First-principles data

Crystal, Symmetry, System, Functional, Remark, Result, lab value
orthorhombic FeGaV2, Ama2, -, BEEF-vdW, doubtful: it includes the strain energy of another functional's geometry, energy of formation -0.19 eV per atom, -
tetragonal CsO2 (001), I4/mmm, 17.9-Å-thick slab, r2SCAN+D3(BJ), -, density of states within about 0.2 eV of the Fermi level 2.383 states/eV per atom, -
monoclinic BaBr2H4O2 (001), C2/c, 3.8-Å-thick slab, r2SCAN+D3(BJ)-ATM, -, calculated smallest direct gap 4.960 eV, -
tetragonal BiF2Sr2, I4/mmm, "neutral missing Sr atom, supercell size: 25 atoms", r2SCAN meta-GGA, -, density of states within about 0.4 eV of the Fermi level 0.172 states/eV per atom, -
trigonal Cs2F6Pb (10-10), P-3m1, 11.1-Å-thick slab, HISS+SOC, -, ionization potential 9.53 eV, -
monoclinic S7SeTaW3, Cm, "neutral interstitial S, supercell size: 24 atoms", r2SCAN+D3(BJ), "doubtful: the average over energy may be far from the value at the Fermi level itself, and can even change the other way", density of states within about 0.4 eV of the Fermi level 0.213 states/eV per atom, -
cubic Nb3Ru, Pm-3n, "neutral missing Ru atom, 32-atom host supercell, Ru-rich regime", HSE06 hybrid DFT, doubtful: it includes the strain energy of another functional's geometry, defect formation energy 4.95 eV, -
HfSe3, P21/m, "Rh substituting for Hf, 1 in 8", rev-vdW-DF2, -, calculated gap between filled and empty levels 0.000 eV, -
tetragonal In3Sc2Sr (101), P4/mmm, 10.4-Å-thick slab, r2SCAN meta-GGA, -, density of states within about 0.2 eV of the Fermi level 0.618 states/eV per atom, -
wolframite-type MgMoO4, -, "Au substituting for Mg, on 1 of 4 sublattice sites", r2SCAN meta-GGA, -, lattice constant a 4.734 Å; lattice constant b 5.805 Å; lattice constant c 4.920 Å; mean distance from the doped site to its 6 nearest neighbours 2.216 Å; change in volume per atom 3.758 %, -
monoclinic O6SrW2 (010), C2/m, 13.2-Å-thick slab, HSE06 hybrid DFT, -, electron affinity 4.08 eV, -
triclinic Hf2Te6V, P-1, "Fe substituting for vanadium, on 1 of 4 sublattice sites", HISS, -, net spin moment of the cell 7.579 μB; largest spin moment on one atom 3.175 μB, -
Cu2O3, Fdd2, "Pd substituting for Cu, 1 in 12", MACE-MPA-0 (machine-learned potential), -, substitution energy 0.56 eV, -
orthorhombic O2Pb, Pnma, "H substituting for O (4-fold site), on 1 of 16 sublattice sites", r2SCAN meta-GGA, -, substitution energy 1.85 eV, -
CoSn, P63/mmc, "(10-10) surface, 10.0 Å film", HSE06 hybrid DFT, -, calculated band gap 0.00 eV, "bulk CoSn (P6/mmm): band gap 0 eV (metallic, no gap)"
orthorhombic COZr4, Pnc2, "neutral missing Zr atom (next to 1 C and 2 O), supercell size: 24 atoms", DFT (PBEsol), -, density of states within about 0.4 eV of the Fermi level 0.753 states/eV per atom, -
tetragonal Ge2NbSb2V, P4mm, -, PBEsol+DMFT, -, largest lasting moment of a d shell in the paramagnet 0.223 μB; largest instantaneous moment of a d shell 1.872 μB, -
hexagonal Ir3LaNi2, P6/mmm, -, r2SCAN meta-GGA, -, density of states within about 0.4 eV of the Fermi level 0.855 states/eV per atom, -
tetragonal Co3Ti, I4/mmm, -, SevenNet-0 (machine-learned potential), -, volume 11.6 Å³ per atom, Co3Ti (Pm-3m): volume 11.38 Å³/atom (diffraction)
hexagonal BiC2Hf4Sn, P-6m2, "neutral Bi-on-Sn antisite defect, supercell size: 32 atoms", HSE06 hybrid DFT, -, density of states within about 0.4 eV of the Fermi level 0.342 states/eV per atom, -
orthorhombic Al2As2GaSb (010), Imm2, 12.4-Å-thick slab, DFT-LDA, -, ionization potential 4.94 eV, -
tetragonal NbSbTi2 (110), P4/mmm, 7.3-Å-thick slab, TM, doubtful: it includes the strain energy of another functional's geometry, surface energy 1.79 J/m², -
PdNi3, R-3m, "(11-20) surface, 7.7 Å film", vdW-DF2, -, calculated band gap 0.00 eV, -
monoclinic HfLaN3Nb (100), P21/m, 16.7-Å-thick slab, HSE06 hybrid DFT, -, work function 3.08 eV, -
monoclinic NbO4Sc (110), C2/m, 11.1-Å-thick slab, r2SCAN+D3(BJ), -, calculated smallest direct gap 4.000 eV, "bulk NbO4Sc (monoclinic wolframite-type, P2/c): band gap 4.8 eV (powder, UV-vis diffuse reflectance)"
monoclinic Cl2HgO2Pb2, C2/m, -, HSE06 hybrid DFT, -, calculated band gap 3.38 eV, -
monoclinic GePdS3, C2/m, "Bi substituting for Ge, on 1 of 6 sublattice sites", DFT-LDA, -, net spin moment of the cell 0.940 μB; largest spin moment on one atom 0.168 μB, -
monoclinic Cu2Te3Ti, P21/m, -, PBEsol+DMFT, -, largest lasting moment of a d shell in the paramagnet 0.129 μB; largest instantaneous moment of a d shell 1.596 μB; mass enhancement of the quasiparticles 1.142, -
Sc6PtSe2, P-62m, -, DFT (PBEsol), -, density of states within about 0.4 eV of the Fermi level 1.069 states/eV per atom, -
rhombohedral Ge3SbTe4Y8, R-3m, "neutral Te-on-Ge antisite defect, 32-atom host supercell, chemical potentials taken from the elemental phases", r2SCAN+SOC, doubtful: it includes the strain energy of another functional's geometry, defect formation energy -0.86 eV, -
tetragonal MoN4Ti4 (101), I4/m, 10.7-Å-thick slab, HSE06 hybrid DFT, -, density of states within about 0.2 eV of the Fermi level 0.344 states/eV per atom, -
SrAu4ZnIn, -, "(100) film, about 7 Å thick", HSE06 hybrid DFT, -, calculated band gap 0.00 eV, -